First-principles data

In the lab, Si2N2O (Cmc21) shows a volume of 11.76 Å³/atom (diffraction). Calculations on sinoite (disilicon dinitride oxide) with LDA yield a volume of 11.7 Å³ per atom.
With Stillinger-Weber (force field), we obtain for HgS₄Se₄Zn₇ (#6) ((001) biaxial strain, ε = +1%) a volume of 22.3 Å³ per atom.
Measurements on unstrained RhY (Pm-3m) find a volume of 19.77 Å³/atom (diffraction). Calculations on B2 RhY (#221) (-1.5% [001] uniaxial strain) with PBEsol yield a volume of 19.3 Å³ per atom.
Calculations on barium calcium titanium oxide (BaCaTi₂O₆) (#225) with rigid-ion Morse (force field) yield a volume of 12.2 Å³ per atom.
Calculations on MnAu2 (I4/mmm) (at 15 GPa) with CHGNet 0.3.0 (machine-learned potential) yield a volume of 15.5 Å³ per atom.
With PBE, we obtain for titanium nickel silicide (TiNiSi₂) (#123) a volume of 12.8 Å³ per atom.
Experimentally, TlBr (Pm-3m) has a volume of 31.52 Å³/atom (diffraction). With optB88-vdW, we obtain for CsCl-type thallium monobromide (#221) a volume of 32.2 Å³ per atom.
Measurements on unstrained MoN (P63mc) find a volume of 10.01 Å³/atom (diffraction). With MACE-MPA-0 (machine-learned potential), we obtain for MoN (P63/mmc) (-1% biaxial strain in the (0001) plane) a volume of 9.8 Å³ per atom.
With PBE+rVV10L, we obtain for SnSi3Ge4 (P-43m) a volume of 23.7 Å³ per atom.
Calculations on orthorhombic magnesium silicon nitride (#33) (+2.4% [010] uniaxial strain) with PET-OMat-S (machine-learned potential) yield a volume of 10.9 Å³ per atom.
Calculations on lead scandium tantalum oxide (Pb₂ScTaO₆) (#123) (at a pressure of 8 GPa) with PBE yield a volume of 13.2 Å³ per atom.
Calculations on barium tin titanium oxide (Ba₂SnTiO₆) (#123) with MS2 yield a volume of 13.4 Å³ per atom.